Computed values

formula; symmetry; case; theory; remark; result; experiment
L10 PdFe; P4/mmm; -; GAM; not the ground state; volume 14.6 A^3/atom; -
monoclinic Sr₂PbB₃P₃O₁₅; C2; uniaxially strained by +3% along [100], zero transverse strain; PBEsol; -; calculated bandgap 4.77 eV; -
Mo2S2SeTe; -; sheet, +1.6% biaxial strain in its plane; GW (G0W0@r2SCAN); -; calculated min. direct gap 2.087 eV; -
alpha-tellurium dioxide; -; -1% [001] uniaxial strain; r2SCAN; -; volume 14.8 A^3/atom; unstrained TeO2 (P41212): volume 14.70 Å³/atom (diffraction)
tetragonal rutile tin dioxide; -; (100) biaxial strain, ε∥ = -2.25%, ε⊥ = 0; HSE06; -; calculated bandgap 3.50 eV; unstrained SnO2 (P42/mnm): band gap 3.5 eV (approximate)
orthorhombic BaInSn₄; Immm; -; r2SCAN; -; "volumetric mass density 6.489 g cm⁻³; nearest-neighbor distance averaged over all atoms 3.128 angstrom; lattice parameter a 4.555 angstrom; unit-cell parameter b 7.411 angstrom; unit-cell edge length c 11.02 angstrom; Ba-site bond length averaged over the 14 nearest neighbours 3.765 angstrom"; -
rhombohedral GeHf₆C₆Sn; R3m; -; optB88-vdW; -; electronic density of states near the Fermi level (within about 0.4 eV) 0.222 states/eV per atom; -
orthorhombic IrCo₆Ni₅; Cmmm; +3% [001] uniaxial strain; PBEsol; -; net magnetic moment μ 1.15 Bohr magnetons per atom; -
cubic Sr₂HfPtO₆; Fm3̄m; -; vdW-DF-C09; doubtful; hole effective mass (harmonic mean over directions) 1.628 m_e; -
monoclinic C₂H₆Hg₂O₆S₂; C2/c; at 6 GPa; rVV10; -; calculated bandgap 2.49 eV; -
tetragonal Ru₈Al; I4/mmm; -; r2SCAN; -; electronic density of states near the Fermi level (within about 0.2 eV) 1.431 states/eV per atom; -
WMoS₃Se; -; atomically thin sheet, uniaxial strain εyy = -2%, y in-plane and ⊥ shortest lattice vector; GFN1-xTB (tight binding); -; electron effective mass m* 0.56 m_e; -
tetragonal Ti₅SnSi₂; I4/mcm; -; HSE06; -; calculated bandgap 0.00 eV; -
triclinic C₅H₄N₂O₃Te₂; P1̄; -; vdW-DF3-opt1; -; electron effective mass m* 1.95 m_e; -
rhombohedral MgSc₂SnO₆; R3; -; PBEsol; -; "lattice parameter a 5.296 angstrom; unit-cell edge length c 14.18 angstrom; volumetric mass density 4.758 g cm⁻³; nearest-neighbor distance averaged over all atoms 2.049 angstrom"; -
monoclinic Co₂Fe₂Ni₃; Cm; -; HISS; -; "electronic density of states near the Fermi level (within about 0.2 eV) 0.189 states/eV per atom; spin polarization near the Fermi level -0.64 %; largest atomic spin magnetic moment 3.271 Bohr magnetons"; -
monoclinic C₄N₄O₄Si; P2₁/c; -; B3LYP; -; calculated bandgap 7.56 eV; -
trigonal In₃GaPAs₃; P3m1; under biaxial strain of +1.5% in the (0001) plane; r2SCAN; -; εzz (z normal to the (0001) plane) -0.704 %; -
tetragonal MgScAlTe₄; I4̄; +1% [110] uniaxial strain; GLLB-SC; -; electron effective mass m* 0.56 m_e; -
monoclinic GaAl₆NAs₆; Cm; -; r2SCAN; -; "minimum first-shell coordination distance d_min of N 1.922 angstrom; d_max from N to its first coordination shell 2.172 angstrom"; -
orthorhombic CBr₂O₄; Pna2₁; -; r2SCAN+rVV10; -; E_form -0.42 eV/atom; -
rhombohedral Rh₂CoAgAl₄; R3̄m; -; PBEsol; -; E_form -0.65 eV/atom; -
NaYIn2I6; R3; -; PBEsol; -; volume 41.0 A^3/atom; -
PdFe5B2; Immm; -; HISS; doubtful: it relaxed to a cell whose proportions differ from the given one's by over 8%; volume 11.8 A^3/atom; -
monoclinic C₇H₈N₄S; P2₁; under biaxial strain of -1% in the (001) plane; HSE06+D3; -; calculated min. direct gap 3.862 eV; -
cubic V₂Ti₂O₇; Fd3̄m; -; rSCAN; doubtful: it includes the strain energy of another functional's geometry; E_form -2.85 eV/atom; -
orthorhombic Hf₂Ru₂SiGe₃; Amm2; cell parameters taken from Hf₂Ni₂SiGe₃; r2SCAN; -; electronic density of states near the Fermi level (within about 0.2 eV) 0.481 states/eV per atom; -
Sc2NiGaO6; R3; -; v2-sregTM; -; calculated bandgap 0.00 eV; -
tetragonal XeF₄ (xenon tetrafluoride); I4/m; at 4 GPa; r2SCAN+D3(BJ); -; calculated bandgap 3.55 eV; -
orthorhombic CaScAgTe₃; Cmcm; -; r2SCAN; -; calculated bandgap 0.68 eV; -
TaNi2B4; Immm; at 4.5 GPa; PBEsol+DMFT; -; calculated bandgap 0.00 eV; -
EuOBr; P4/nmm; +0.8% uniaxial strain along [001]; rev-vdW-DF2; -; "lattice parameter a 3.931 angstrom; unit-cell edge length c 7.906 angstrom; volumetric mass density 6.737 g cm⁻³; nearest-neighbor distance averaged over all atoms 2.596 angstrom; minimum first-shell coordination distance d_min of Eu 2.300 angstrom; d_max from Eu to its first coordination shell 2.300 angstrom"; "unstrained EuOBr (P4/nmm): a = 3.924, c = 8.015 Å (diffraction); unstrained EuOBr (P4/nmm): density 6.67 g/cm³"